DFT results

Compound & Symmetry & Case & Functional & Remark & Calculated bandgap energy [eV] & experimental value \\
\hline
HfPtS₄ & P3̄m1 & - & LDA & - & 0.24 & - \\
RbZnBi & P6̄m2 & - & LDA & - & 0.00 & - \\
LaGaO₂S & P4mm & - & DD-r2SCANH & - & 3.37 & - \\
KCdP & P6̄m2 & - & LDA & - & 0.00 & - \\
Mg3Hg3Se5Te & P3m1 & - & LAK & doubtful: so small a gap may close between the k-points & 0.03 & - \\
Cd₃Zn₂Te₅ & R3m & - & HSE06 & - & 1.59 & Zn0.40Cd0.60Te (alloy, F-43m): band gap 1.84 eV (film, 4.5 K, exciton photoluminescence plus binding energy) \\
BiSbF₆ & Amm2 & - & HSE06 & - & 5.69 & - \\
Zn2Pb2Bi3As & C2 & - & HSE06 & - & 0.00 & - \\
Li₅In₄ & P3̄m1 & - & HSE06 & - & 0.00 & - \\
Y2Ru2Zn & Immm & - & HSE06 & - & 0.00 & - \\
Hg₅Se₂Te₃ & R3m & on the lattice of Cd5Se2Te3 & r2SCAN & - & 0.00 & - \\
Hf4InB2P & P-6m2 & - & LDA (VWN) & - & 0.00 & - \\
pyrite-type ZnO₂ & - & - & HSE06 & - & 4.45 & ZnO2 (Pa-3): band gap 4.6 eV (nanostructure, optical absorption) \\
Cu3Au-type PtNi₃ & - & +1% biaxial strain in the (110) plane & SCAN & - & 0.00 & - \\
RuNi₂Cu & P6̄m2 & -2.25% uniaxial strain along [1-100], other dimensions held & HISS & - & 0.00 & - \\
CuMg₂AlS₄ & I4̄ & - & B3PW91 & - & 3.79 & - \\
Zn3Sn2Te5 & C2/m & - & HSE06 & - & 0.00 & - \\
KHClI & Pm & at 2 GPa & PBEsol+D3(BJ) & - & 3.54 & - \\
K₂TlInCl₈ & I4̄ & at 2 GPa & HSE06 & - & 3.99 & - \\
NiPdAu₂Sn₈ & I4/mmm & - & HSEsol & - & 0.00 & - \\
B2 CoGa & - & +2% uniaxial strain along [001], other dimensions held & r2SCAN & - & 0.00 & - \\
Ni5Tl & Cmmm & - & r2SCAN & - & 0.00 & - \\
ErCu₄In & F4̄3m & - & HSE06 & - & 0.00 & - \\
alpha-SnS & - & -1.5% biaxial strain in the (001) plane & PBEsol & doubtful: it relaxed to a cell whose proportions differ from the given one's by over 8% & 0.45 & unstrained SnS (orthorhombic, Pnma): band gap 1.11 eV (single crystal, 77 K, indirect, optical absorption) \\